Compound, Space group, measured, Theory, Remark, ΔE_f [eV/atom]
tetradymite-type Sb2Te2Se, R-3m, -, rVV10, -, -0.17
sodium trihydrogen selenite (NaH₃Se₂O₆), P2₁/c, "formation enthalpy -1316.6 kJ/mol (single crystal, 298.15 K, solution/reaction calorimetry)", rVV10, -, -1.10
tetragonal iron hemiboride, I4/mcm, "formation enthalpy -71 kJ/mol, or -0.245 eV/atom", r2SCAN+D4, -, -0.27
CsCl-type AlSc, -, -, optB86b-vdW, -, -0.48
ZrGeTe₄, Cmc2₁, -, BLYP, it relaxed far from the starting structure, -0.52
PbVO3Cl, Pnma, -, PBEsol, -, -1.93
diindium tritelluride (In₂Te₃), Imm2, In2Te3 (F-43m): formation enthalpy -47 kcal/mol (298 K), LDA, -, -0.24
Tl2Hg3Se4, C2/c, -, PBE+D3, -, -0.25
CsCl-type RuHf, -, formation enthalpy -184 kJ/mol (by calorimetry), rev-vdW-DF2, -, -0.79
perovskite dysprosium ferrite, -, formation enthalpy -1379 kJ/mol (compiled experimental thermochemistry), r2SCAN0, -, -3.06
Ag3CuS2, I41/amd, -, PBE, -, -0.05
orthorhombic indium orthovanadate, -, -, LDA, -, -2.31